{"compound": "Mo2 Se1 Te3", "space_group": "P3m1", "system": "-1.5% (0001) biaxial strain", "method": "PBE+D3(BJ)", "theoretical electronic band gap [eV]": 0.50}
{"compound": "As3 Nb4 P5 Ta4", "space_group": "Pm", "system": "uniaxial [100] strain of +0.8%", "method": "DFT-PBE", "theoretical electronic band gap [eV]": 0.00}
{"compound": "Ge1 N8 Si2 Sn3", "space_group": "Pm", "system": "+1.5% (001) biaxial strain", "method": "PBE0@PBE", "theoretical electronic band gap [eV]": 3.07}
{"compound": "Mo1 S2 Se2 W1", "space_group": "P-6m2", "system": "(0001) in-plane biaxial strain of -4.5%, no out-of-plane cell relaxation", "method": "HSE06@PBE", "theoretical electronic band gap [eV]": 1.23, "experiment": "Mo1 S2 Se2 W1 (alloy, P63/mmc): optical gap 1.74 eV (nanostructure, UV-Vis absorbance)"}